* rhombohedral ordered Hf0.5Ti0.5Se2 (R-3m, rhombohedral), under 6 GPa: DFT (PBEsol) volume per atom 18.7 Å3/atom
* tetragonal NaBiS2 (P4/mmm, tetragonal): PBE+D3(BJ) volume per atom 22.8 Å3/atom
* wurtzite BN: PW91 volume per atom 6.0 Å3/atom; vs observed: BN (F-43m): volume = 5.91 Å³/atom (diffraction)
* Bi-IV (Cmce, orthorhombic), +0.5% isotropic strain within the (100) plane: PET-OMAD-S (machine-learned potential) volume per atom 30.9 Å3/atom; vs observed: unstrained Bi (R-3m): volume = 35.39 Å³/atom (diffraction)
* tetragonal TiTaO4 (P-421m, tetragonal), -1.5% isotropic strain within the (001) plane: MACE-MPA-0 (machine-learned potential) volume per atom 11.3 Å3/atom
* cubic PtTl4 (Im-3m, cubic), under 1 GPa: DFT (PBEsol) volume per atom 27.5 Å3/atom
* CuAu-I ordered InGaAs2 (P-4m2): DFT (PBE) volume per atom 26.6 Å3/atom
* Nb3NiSi4 (Pm): MACE-MPA-0 (machine-learned potential) volume per atom 14.6 Å3/atom
* VW2Mo3C6 (P3m1): MACE-MPA-0 (machine-learned potential) volume per atom 10.1 Å3/atom
* trigonal Ni2Ag3Cu11 (P3m1, trigonal): EAM (force field) volume per atom 13.1 Å3/atom
* hexagonal Au2AlSn (P-6m2, hexagonal), uniaxially strained by -1.5% along [0001]: revPBE volume per atom 21.8 Å3/atom
* monoclinic WPtS4 (P2/m, monoclinic), under 0.5 GPa: rVV10 volume per atom 19.5 Å3/atom
* Li6CSe (P-6m2), at 6 GPa: DFT (PBEsol) (remark: doubtful) volume per atom 11.5 Å3/atom
* rhombohedral ordered Ge0.25Si0.75 (R3m, rhombohedral): DFT (PBE) volume per atom 21.2 Å3/atom
* monoclinic Rb2MoO4, uniaxially strained by +2% along [100]: DFT (PBE) volume per atom 21.5 Å3/atom; vs observed: unstrained Rb2MoO4 (C2/m): volume = 20.24 Å³/atom (diffraction)
* MnGa2SiO6 (P-6m2): DFT (PBEsol) volume per atom 10.5 Å3/atom